- Sr2LaTaAs4 (strontium lanthanum tantalum arsenide) (C2/m), +1% [010] uniaxial strain, lateral dimensions fixed: DFT (PBE) nearest-neighbor distance averaged over all atoms 2.841 Å, shortest Sr–neighbor distance in the first coordination shell 3.097 Å, distance from Sr to its farthest first-shell neighbor 3.238 Å
- Li4GeSiS6 (Cm): r2SCAN+rVV10 calculated minimum direct band gap 2.829 eV
- MgZn3HfO6 (magnesium zinc hafnium oxide) (R3m): SevenNet-l3i5 (machine-learned potential) bulk modulus K 135 GPa
- intermetallic CoPdCu (P-3m1), biaxially strained by +1.5% in the (0001) plane: PW91 net magnetization 0.64 Bohr magnetons per atom
- Hf2Zr4C3N3 (Cm): DFT (PBEsol) density of states within about 0.4 eV of the Fermi energy 0.253 states/eV per atom
- Cd4NiSe5 (cadmium nickel selenide) (R3m), under an applied pressure of 2 GPa: DFT-LDA average volume per atom 24.4 Å³ per atom
- Ta2HfMoSe8 (tantalum hafnium molybdenum selenide) (P3m1): DFT (r2SCAN) (remark: doubtful: it includes the strain energy of another functional's geometry) E_form -0.94 eV per atom
- Ba2ZrTiO6 (barium zirconium titanium oxide) (P4/mmm), +3% [001] uniaxial strain: DFT (r2SCAN) strain averaged over the two transverse directions -0.663 %
- InGa2P3 (I-4m2), +2.25% shear strain between [100] and [001]: DFT (PBE) calculated VBM–CBM gap 1.23 eV
- Ba2GaTaO6 (barium gallium tantalum oxide) (P4/mmm): DFT (r2SCAN) average volume per atom 13.3 Å³ per atom
- laffittite (AgHgAsS3): PBE+D3 conduction-band effective mass 0.54 mₑ
- Ge9Si (I-4m2), +1.2% shear strain between [001] and [100]: DFT (PBEsol) nearest-neighbor distance averaged over all atoms 2.434 Å, shortest Ge–neighbor distance in the first coordination shell 2.408 Å, distance from Ge to its farthest first-shell neighbor 2.460 Å
- hexagonal zinc monosulfide, biaxially strained by -0.8% in the (0001) plane: DFT (PBEsol) energy relative to the unstrained structure 1.352 meV/atom, half-trace of the in-plane stress tensor (compression negative) -1.280 GPa
- GaBP2 (R3m), -3% biaxial strain in the (0001) plane: LAK calculated minimum direct band gap 1.914 eV
- Ru5CuAl6 (Cmmm), -2.4% uniaxial strain along [001]: DFT (PBEsol) density of states within about 0.4 eV of the Fermi energy 0.496 states/eV per atom, energy relative to the unstrained structure 5.942 meV/atom, uniaxial stress (+ tensile, − compressive) -6.220 GPa
- Ni4N (P-43m), -1% biaxial strain in the (001) plane: DFT (PBEsol) density of states within about 0.2 eV of the Fermi energy 0.889 states/eV per atom, energy relative to the unstrained structure 0.244 meV/atom, half-trace of the in-plane stress tensor (compression negative) -0.338 GPa
- CdZnS2 (cadmium zinc sulfide) (Pmn21): DFT (PBE) unit cell dimension a 4.002 Å, b-axis lattice constant 7.040 Å, c 6.535 Å, D_calc 4.364 g/cm³, nearest-neighbor distance averaged over all atoms 2.408 Å
- EuGe2-type calcium disilicide, biaxially strained by -1.5% in the (11-20) plane: DFT (PBEsol) average volume per atom 20.5 Å³ per atom [measured: unstrained CaSi2 (P-3m1): volume = 22.25 Å³/atom (diffraction)]
- intermetallic TaW4Nb3 (Cmmm), under +4.5% shear between [001] and [010]: DFT (PBE) calculated VBM–CBM gap 0.00 eV
- In2Al5BN8 (P3m1): PET-MAD-S 1.6 (machine-learned potential) average volume per atom 11.1 Å³ per atom
- PtNi3Ge4 (platinum nickel germanide) (Pmc21), +4.5% [100] uniaxial strain, lateral dimensions fixed: DFT-LDA (remark: doubtful) energy relative to the unstrained structure 17.41 meV/atom
- VOCl (Pmmn), +2.25% biaxial strain in the (001) plane, other dimensions held: HSE06+D3(BJ) net magnetization 0.67 Bohr magnetons per atom
- WMoS4 (tungsten molybdenum sulfide) (P-6m2), +1% [1-100] uniaxial strain: PBE+D3(BJ) strain averaged over the two transverse directions -0.169 %
- Si4Ge3C (P-43m), +2% biaxial strain in the (111) plane: DFT (PBE) calculated VBM–CBM gap 0.00 eV